DFT-PBEsol gives rhombohedral Al4InP5 (R3m, no. 160) a lattice constant a of 3.924 Å, a lattice constant c of 48.11 Å, a density of 2.932 g/cm³ and a mean distance to the nearest neighbour of 2.379 Å.
DFT-PBEsol gives tetragonal Sr2RhO4 (distrontium rhodate) (I4/mmm, no. 139) a lattice constant a of 3.868 Å, a lattice constant c of 12.52 Å, a density of 6.064 g/cm³ and a mean distance to the nearest neighbour of 2.097 Å. As measured, Sr2RhO4 (I4/mmm) has a = 3.85, c = 12.9 Å (K2NiF4 type, sample not phase-pure, X-ray diffraction).
DFT-PBEsol predicts that monoclinic GePd2Si (P21/m, no. 11) (+1.5% biaxial strain in the (010) plane) has a lattice constant a of 5.720 Å, a lattice constant b of 3.406 Å, a lattice constant c of 6.265 Å, a density of 8.532 g/cm³, a mean distance to the nearest neighbour of 2.459 Å and a shortest distance from Ge to its first shell of neighbours of 2.512 Å.
DFT (r2SCAN) gives monoclinic C5Ta4V (C2/m, no. 12) (at 3 GPa) a lattice constant a of 10.35 Å, a lattice constant b of 3.114 Å, a lattice constant c of 7.633 Å, a density of 12.94 g/cm³, a mean distance to the nearest neighbour of 2.159 Å and a shortest distance from V to its first shell of neighbours of 2.180 Å.
DFT (LDA) gives orthorhombic CO4Si (Cmmm, no. 65) (at 15 GPa) a lattice constant a of 5.645 Å, a lattice constant b of 5.590 Å, a density of 4.454 g/cm³ and a change in volume of -7.719 %.
DFT-PBE predicts that orthorhombic Ag6CdLi5Sn4 (Fmm2, no. 42) (-1% uniaxial strain along [001]) has a lattice constant a of 9.523 Å, a lattice constant b of 12.20 Å, a lattice constant c of 10.38 Å, a density of 6.992 g/cm³, a mean distance to the nearest neighbour of 2.909 Å and a shortest distance from Ag to its first shell of neighbours of 2.885 Å.
DFT-PBEsol gives trigonal In3P2Sb (P3m1, no. 156) a lattice constant a of 4.301 Å, a lattice constant c of 10.60 Å, a density of 5.165 g/cm³ and a mean distance to the nearest neighbour of 2.588 Å.
DFT-PBE gives a two-dimensional (2D) nanosheet of CrBr3 (chromium tribromide) a lattice constant a of 6.436 Å, a mean distance to the nearest neighbour of 2.520 Å, a height between the outermost atoms of 2.879 Å, a shortest distance from Cr to its first shell of neighbours of 2.520 Å and a longest distance from Cr to its first shell of neighbours of 2.520 Å.
r2SCAN+D3(BJ) predicts that orthorhombic S8TaW3 (Pmm2, no. 25) (at 2 GPa) has a lattice constant a of 3.193 Å, a lattice constant b of 11.97 Å, a lattice constant c of 5.535 Å, a density of 7.764 g/cm³, a mean distance to the nearest neighbour of 2.406 Å and a shortest distance from S to its first shell of neighbours of 2.402 Å.
DFT-PBEsol gives CaAgZn (C2/m) (-1.5% biaxial strain in the (001) plane) a lattice constant a of 10.40 Å, a lattice constant b of 4.484 Å, a lattice constant c of 7.219 Å, a density of 5.656 g/cm³, a mean distance to the nearest neighbour of 2.753 Å and a shortest distance from Ca to its first shell of neighbours of 3.086 Å.
DFT (r2SCAN) predicts that tetragonal CdMg4O5 (I-4m2, no. 119) (+0.8% biaxial strain in the (001) plane) has a lattice constant a of 3.313 Å, a lattice constant c of 23.14 Å, a density of 3.788 g/cm³, a mean distance to the nearest neighbour of 2.000 Å, a shortest distance from Mg to its first shell of neighbours of 1.972 Å and a longest distance from Mg to its first shell of neighbours of 1.985 Å.
DFT-PBEsol gives tetragonal Co2Si2Zr (I4/mmm, no. 139) (+1.5% uniaxial strain along [001]) a lattice constant a of 3.694 Å, a lattice constant c of 9.751 Å, a density of 6.620 g/cm³, a mean distance to the nearest neighbour of 2.360 Å, a shortest distance from Zr to its first shell of neighbours of 2.868 Å and a longest distance from Zr to its first shell of neighbours of 3.059 Å.
DFT-PBEsol gives spinel cobalt(II,III) oxide (-0.75% biaxial strain in the (111) plane) (remark: not the ground state) a lattice constant a of 7.962 Å, a density of 6.339 g/cm³, a mean distance to the nearest neighbour of 1.893 Å, a shortest distance from Co to its first shell of neighbours of 1.891 Å, a longest distance from Co to its first shell of neighbours of 1.900 Å and a strain normal to the (111) plane of 0.754 %. In the lab, unstrained Co3O4 (spinel, Fd-3m) shows a = 8.08 Å and a density of 6.05 g/cm³ (theoretical full density).
DFT-PBE predicts that rhombohedral Al2Co2Cu (R-3m, no. 166) has a lattice constant a of 2.685 Å, a lattice constant c of 30.64 Å, a density of 6.130 g/cm³, a mean distance to the nearest neighbour of 2.474 Å and a longest distance from Co to its first shell of neighbours of 2.685 Å.
DFT-PBEsol predicts that orthorhombic Ni3Sn2 (-2% biaxial strain in the (001) plane) has a lattice constant a of 6.919 Å, a lattice constant b of 5.044 Å, a lattice constant c of 8.211 Å, a density of 9.585 g/cm³, a mean distance to the nearest neighbour of 2.480 Å and a shortest distance from Ni to its first shell of neighbours of 2.445 Å. Measurements on Ni3Sn2 (Pnma) find a = 7.121, b = 5.193, c = 8.145 Å (powder XRD, on the paper's own axes).
DFT (r2SCAN) gives Na3V6N11 (P4bm) a lattice constant a of 10.44 Å, a lattice constant c of 5.097 Å, a density of 3.160 g/cm³, a mean distance to the nearest neighbour of 1.907 Å, a shortest distance from N to its first shell of neighbours of 1.759 Å and a longest distance from N to its first shell of neighbours of 1.866 Å.